Calculated properties

DFT-PBEsol run on MnFeCo2 (P4mm), +1% uniaxial strain along [100], other dimensions held (remark: doubtful) finished: mean nearest-neighbor separation = 2.427 Å, minimum distance from Co to its nearest neighbors = 2.427 Å, maximum first-shell Co–neighbour separation r_max = 2.472 Å
MACE-MPA-0 (machine-learned potential) run on B2PN, free-standing 2D crystal, -1.5% biaxial strain in its plane (remark: doubtful: it relaxed to a cell whose proportions differ from the given one's by over 8%) finished: min. optical phonon freq. at Γ (imag. as negative) = -87.64 cm-1
DFT-PBEsol run on Hf2ZrSnSe8, free-standing 2D crystal, +1% biaxial strain in its plane finished: mean nearest-neighbor separation = 2.674 Å, distance between the outermost atomic planes = 3.142 Å, minimum distance from Zr to its nearest neighbors = 2.689 Å, maximum first-shell Zr–neighbour separation r_max = 2.694 Å
SevenNet-0 (machine-learned potential) run on GaAlPSb (P3m1) finished: min. optical phonon freq. at Γ (imag. as negative) = 70.41 cm-1
DFT-PBE run on TiIr2NiSi4 (Pm) finished: DOS within ~0.2 eV of EF = 0.561 states/eV per atom
MACE-MPA-0 (machine-learned potential) run on NbSnC2 (P-4m2) finished: second-order elastic constant C44 = 33.99 GPa, ν (Hill average) = 0.336, aggregate compressional wave velocity VP = 4.586 km s⁻¹, transverse wave speed cT in a polycrystalline solid = 2.278 km s⁻¹, Debye characteristic temperature from elastic data = 304.5 K
DFT-r2SCAN run on Nb5C6 (P6_3/mcm), +3.6% shear strain between [11-20] and [0001] finished: DOS within ~0.4 eV of EF = 0.314 states/eV per atom, E(ε) − E(0) = 6.336 meV/atom, stress in shear = 4.662 GPa
LAK run on BaSrZrTiO6 (Pmmm) finished: calculated bandgap energy = 3.00 eV
DFT-PBEsol run on Zr2SiPb (Pmn2_1), -2% uniaxial strain along [010] finished: E(ε) − E(0) = 2.727 meV/atom, σ_uniaxial (tensile > 0) = -2.167 GPa
DFT (LDA) run on Zr2Rh4AlBi (R-3m) finished: DOS within ~0.2 eV of EF = 0.414 states/eV per atom
MACE-MPA-0 (machine-learned potential) run on Al4BiAs2Sb (R3m) finished: min. optical phonon freq. at Γ (imag. as negative) = 37.92 cm-1
GFN1-xTB (tight binding) run on ordered Ga0.5Al0.5P (Pmn2_1) finished: average volume per atom = 21.9 Å³ per atom
DFT-r2SCAN run on LaMnAg2 (P4/mmm) finished: DOS within ~0.2 eV of EF = 0.594 states/eV per atom, avg. Fermi velocity vF = 4.688 10⁵ m/s, spin polarization around the Fermi energy = -13.50 %, max. atomic spin moment ms = 4.146 Bohr magnetons
DFT-PBEsol run on TiSnS4 (Pc) finished: average volume per atom = 19.0 Å³ per atom
HSE06@PBE run on Sn3N4 (P31c) finished: calculated bandgap energy = 1.44 eV; vs measured: Sn3N4 (Fd-3m): band gap = 1.6 eV (powder, soft X-ray absorption and emission spectroscopy)
DFT-HSE06 run on Pb2ScTaS6 (C2/m) finished: calculated smallest direct gap = 1.356 eV